DFT results

[PET-OMat-S (machine-learned potential)] HfRh6Sn [P4/mmm, No. 123]: formation energy = -0.50 eV/atom
[MACE-MPA-0 (machine-learned potential)] Sr2Bi2O2S3 [C2/m]: bulk modulus = 35 GPa
[DFT (r2SCAN)] SiC2N4 [Pn-3m, No. 224]: volume = 20.9 Å³/atom
[DFT (LDA)] Ni3Ag2In [C2, No. 5], external pressure of 10 GPa: density of states within about 0.2 eV of the Fermi level = 0.723 states/eV per atom
[hybrid DFT (HSE06)] WCu2Al [P4/mmm, No. 123]: volume = 13.2 Å³/atom
[MS-PBEl] Fe6AlGaB [P-6, No. 174], FM ordering: volume = 11.5 Å³/atom
[hybrid DFT (HSE06)] AgGa2PSe2 [I-4m2, No. 119]: onset of strong absorption (10 per μm) = 2.814 eV, reflectance at 589 nm = 25.44 %, refractive index at 589 nm = 3.023, extinction coefficient at 589 nm = 0.184, refractive index at 193 nm = 2.464, extinction coefficient at 193 nm = 1.936
[BEEF-vdW] YAu2Sn [Fm-3m] (remark: doubtful: it includes the strain energy of another functional's geometry): formation energy = -0.63 eV/atom
[OFR2] Cr3Mo3Si2 [R-3, No. 148], external pressure of 2.5 GPa: volume = 12.7 Å³/atom
[TM] CoCu5 [P2/m, No. 10]: net magnetic moment = 0.23 μB/atom
[hybrid DFT (HSE06)] K2HgSiTe4 [P42/mcm, No. 132], P-42m atomic arrangement with 0% mixed pairs: energy relative to the I-42m order = 84.63 meV/atom
[r2SCAN+rVV10] Zr3Sn2S3Se7 [P3m1, No. 156]: calculated band gap = 0.87 eV
[MACE-MPA-0 (machine-learned potential)] Ni4Cu3 [I4/mmm, No. 139]: bulk modulus = 166 GPa
[DFT (r2SCAN)] BaHfTa2O8 [P-3m1, No. 164]: elastic constant C13 = 32.08 GPa, elastic constant C33 = 89.19 GPa, elastic constant C44 = 21.56 GPa, Poisson's ratio (Hill average) = 0.329, longitudinal speed of sound in a polycrystal = 4.008 km/s, transverse speed of sound in a polycrystal = 2.025 km/s
[DFT-PBEsol] CoPt7 [I4/mmm, No. 139] (remark: doubtful): magnetocrystalline anisotropy (positive for an easy axis) = -0.021 meV/atom
[hybrid DFT (HSE06)] ordered Mg0.6Hg0.4Se [I-4m2, No. 119]: calculated smallest direct gap = 1.435 eV, hole mass (harmonic mean over directions) = 0.432 m_e
[hybrid DFT (HSE06)] RhCo3Ni2Pt6 [I4/mmm, No. 139]: net magnetic moment = 1.03 μB/atom
[mBEEF] Ti5Nb [Amm2, No. 38] (remark: doubtful: it includes the strain energy of another functional's geometry): formation energy = 0.07 eV/atom
[PBE0] La2Sn2O7 [Fd-3m], -3% uniaxial strain along [001]: calculated band gap = 5.08 eV; vs expt.: unstrained La2Sn2O7 (pyrochlore, Fd-3m): band gap = 4.5 eV
[TASK] NbSn3S7Se [R3m, No. 160]: density of states within about 0.4 eV of the Fermi level = 0.301 states/eV per atom
[DFT-PBEsol] ordered Sr0.5Ca0.5CuF4 [I422, No. 97]: largest spin moment on one atom = 0.705 μB
[DFT-PBEsol] InSbF6 [C2/m, No. 12]: volume = 18.0 Å³/atom
[DFT-PBEsol] BaZrN2 [P4/nmm, No. 129], uniaxially strained by +3% along [001], zero transverse strain: calculated band gap = 1.01 eV; vs expt.: unstrained BaZrN2 (P4/nmm): band gap = 1.97 eV (polycrystal, optical absorption edge)
[DFT-PBEsol] Sn2PtS6, sheet: electron affinity = 4.84 eV
[DFT (r2SCAN)] CrRh6Au [P4/mmm, No. 123]: bulk modulus = 235 GPa
[DFT-PBEsol] CuRhNi2Al2 [Amm2]: volume = 12.1 Å³/atom
[GW (G0W0 from HSE06)] Ba4Zr3Se10 [I4/mmm, No. 139]: calculated band gap = 0.84 eV
[DFT (r2SCAN)] ordered GaSc0.5Al1.5N2P [Cm, No. 8], (001)-plane biaxial strain: -1%: volume = 14.2 Å³/atom
[GW (G0W0 from r2SCAN)] In6AlP7 [R3m, No. 160]: calculated band gap = 1.59 eV
[MACE-MPA-0 (machine-learned potential)] Sb [Pm-3m, No. 221]: volume = 30.0 Å³/atom; vs expt.: volume = 31.55 Å³/atom (diffraction)
[DFT-PBEsol] LiAgAl2Se4 [I-4, No. 82]: lowest optical phonon at the zone centre (negative if imaginary) = 44.22 cm⁻¹, mean electronic relative permittivity = 6.126, long-wavelength refractive index (mean over directions) = 2.475, birefringence (extraordinary less ordinary index) = -0.016
[PET-OMat-S (machine-learned potential)] ZrTiV3Pt [R3m, No. 160] (remark: without LO-TO splitting): highest zone-center phonon frequency = 340 cm-1